Calculated properties

rhombohedral CdHgS$_2$ (R3m, #160), at 3 GPa by HISS => volume per atom 24.2 Å³ per atom
Cu2MgGeS2Te2 (Fmm2) by GGA-PBEsol => volume per atom 22.9 Å³ per atom
Al7As2Sb5 (R3m), +2% uniaxial strain along [11-20] by GGA-PBEsol => volume per atom 27.6 Å³ per atom
defect stannite ZnGa2Se4 (I-42m) by LDA => volume per atom 22.6 Å³ per atom
LaPt2CuSi2 (P-3m1) by r2SCAN+SOC => volume per atom 17.8 Å³ per atom
tetragonal SrTe$_3$ (P4/mbm, #127) by PET-OMat-S (machine-learned potential) (remark: doubtful: the cell's symmetry or starting geometry may have kept it from a lower structure) => volume per atom 33.2 Å³ per atom
tetragonal Cd$_2$GeSiAs$_4$ (I$\bar{4}$, #82) by HSE => volume per atom 24.7 Å³ per atom
Si7C (P-4m2) by Tersoff (force field) => volume per atom 17.1 Å³ per atom
trigonal TaMoCN (P$\bar{3}$m1, #164) by LDA => volume per atom 10.4 Å³ per atom
cubic ScPdAs (F$\bar{4}$3m, #216) by r²SCAN => volume per atom 18.9 Å³ per atom
monoclinic AgBTe$_2$ (Cc, #9), at 4 GPa by GGA-PBEsol => volume per atom 21.9 Å³ per atom
BaCu4As2 (Cmmm) by r²SCAN => volume per atom 18.5 Å³ per atom; vs experiment: BaCu4As2 (R-3m): volume 18.09 Å³/atom (diffraction)
tetragonal LuInGa$_2$N$_4$ (I$\bar{4}$, #82) by GGA-PBEsol => volume per atom 13.5 Å³ per atom
trigonal Ir$_2$In$_3$ (P$\bar{3}$m1, #164) by r²SCAN => volume per atom 19.4 Å³ per atom
GaAlAsSb (P3m1), at 8 GPa by LDA => volume per atom 22.7 Å³ per atom
hexagonal Sr$_2$CoAuP$_2$ (P$\bar{6}$m2, #187) by WC => volume per atom 21.3 Å³ per atom
orthorhombic Ba$_2$MgCdGa$_6$ (C222, #21) by LDA => volume per atom 22.2 Å³ per atom
trigonal Sr$_3$Ga$_3$Ge$_2$SbO$_{14}$ (P321, #150), +1.5% biaxial strain in the (0001) plane by GGA-PBEsol => volume per atom 13.7 Å³ per atom
tetragonal CoPtNi$_2$N (P4/mmm, #123) by r²SCAN (remark: not the ground state; doubtful: the cell isn't fully relaxed) => volume per atom 10.9 Å³ per atom
rhombohedral Pd$_2$Zn$_3$ (R$\bar{3}$m, #166) by HSE => volume per atom 14.4 Å³ per atom
monoclinic Cd$_3$Hg$_3$Se$_2$S$_4$ (Cm, #8) by r2SCAN+rVV10 => volume per atom 26.4 Å³ per atom
orthorhombic MgMoO$_4$ (magnesium molybdate) (Cmcm, #63) by vdW-DF-cx => volume per atom 13.3 Å³ per atom; vs experiment: MgMoO4 (C2/m): volume 13.23 Å³/atom (293 K, diffraction)
rhombohedral Na$_2$PbCdCl$_6$ (R3, #146), +1.5% uniaxial strain along [1-100] by SevenNet-l3i5 (machine-learned potential) => volume per atom 27.9 Å³ per atom
rhombohedral Li$_7$TaO$_6$ (R3, #146), -1.2% biaxial strain in the (0001) plane by LDA => volume per atom 8.8 Å³ per atom